First-principles data

[SCAN] Co2Mn (Fd-3m): magnetic moment = 2.5 μB/atom
[r²SCAN] Cr4Se8Zr (P-3m1), +0.75% biaxial strain in the (0001) plane: magnetic moment = 0.9 μB/atom
[WC] Mn2Co3Ge (P-3m1): magnetic moment = 1.5 μB/atom
[v2-sregTM] MnCo2Al (Fm-3m), +1.6% biaxial strain in the (110) plane: magnetic moment = 1.0 μB/atom [lab value: unstrained MnCo2Al (L2_1 Heusler, Fm-3m): saturation moment per atom = 1.01 μB]
[PBEsol+SOC] GdLuO3 (P6_3/mmc), on the lattice of GdScO3: magnetic moment = 1.4 μB/atom
[rMGGAC] Co3FeN (Pm-3m), +2.4% uniaxial strain along [110], other dimensions held: magnetic moment = 1.6 μB/atom
[r²SCAN] CsEuTe2 (P6_3/mmc): magnetic moment = 1.5 μB/atom
[r²SCAN] MnSnTe4Tl2 (I-42m), -1% biaxial strain in the (001) plane: magnetic moment = 0.0 μB/atom
[SCAN] CrKO6Os (P312): magnetic moment = 0.3 μB/atom
[HSE06] Ca2MnO3 (Immm), +3.6% uniaxial strain along [010], other dimensions held: magnetic moment = 0.0 μB/atom
[HSE06] cubic perovskite SrFeO3 (Pm-3m), +1% biaxial strain in the (111) plane: magnetic moment = 0.8 μB/atom [lab value: unstrained SrFeO3 (Pm-3m): saturation moment per atom = 0.7 μB (in a saturating field, 4 K, pulsed-field magnetization along [111])]
[SOGGA] Ru6CoNi3 (P4mm): magnetic moment = 0.1 μB/atom
[r²SCAN] CoNi5 (P4/mmm), +1% biaxial strain in the (001) plane: magnetic moment = 0.9 μB/atom
[GGA-PBEsol] FeP2Ru (P2_1/m): magnetic moment = 0.1 μB/atom
[HSE03] manganese selenide (MnSe) (R-3m): magnetic moment = 0.0 μB/atom
[r²SCAN] neptunium disilicide (NpSi2) (C2/c), +3% biaxial strain in the (001) plane: magnetic moment = 0.0 μB/atom
[r2SCAN+SOC] CGaV3 (Pm-3m): magnetic moment = 0.6 μB/atom
[GGA-PBEsol] Mg2Al2FeS6 (C2/m): magnetic moment = 0.4 μB/atom
[GGA-PBEsol] CaFeO6PbSr (F-43m): magnetic moment = 0.3 μB/atom
[HSE06] Bi2NiO6 (P4_2/mnm), spins alternating (001) planes: magnetic moment = 0.0 μB/atom
[HISS] CoGdPb5 (P4/mmm), +2% biaxial strain in the (001) plane, other dimensions held: magnetic moment = 1.3 μB/atom
[TASK] Fe5Si7 (I4mm), -1% biaxial strain in the (001) plane: magnetic moment = 0.4 μB/atom
[r²SCAN] CuFeGa8Rh6 (I4/mmm): magnetic moment = 0.1 μB/atom
[GGA-PBEsol] Al6CrTi (P4/mmm): magnetic moment = 0.2 μB/atom